Computed values

tetragonal lithium ytterbium oxide (LiYbO2) (I41/amd)
functional: DFT-r2SCAN
density: 7.34 g/cm³
energy above competing phases: 16 meV/atom
cohesive energy: 5.23 eV/atom

tetragonal Si2O3Br2 (P-4)
functional: DFT-r2SCAN
density: 2.17 g/cm³
energy above competing phases: 42 meV/atom
cohesive energy: 5.16 eV/atom

Ca2AsBr (R-3m)
functional: DFT-PBE
formation energy: -1.56 eV per atom

scheelite-type thallium(I) perrhenate
functional: r²SCAN+rVV10
shear modulus: 8 GPa
Young's modulus: 22 GPa

orthorhombic HgMg2F6 (Pmn21)
functional: DFT-r2SCAN
calculated band gap: 2.53 eV

hexagonal Cu4Zr3Si2 (P-62m)
functional: DFT-PBE
volume: 15.6 Å³ per atom
observed: volume = 15.55 Å³/atom (diffraction)

RaAl2Te4 (P4/nbm)
functional: r²SCAN+rVV10
magnetic moment: 0.00 μB per atom

orthorhombic CrFe2MgO6 (Pna21)
functional: DFT-r2SCAN
largest atomic moment: 3.68 μB
magnetisation: 0.00 T
lead of parallel spins over the best other order: -204.7 meV per magnetic atom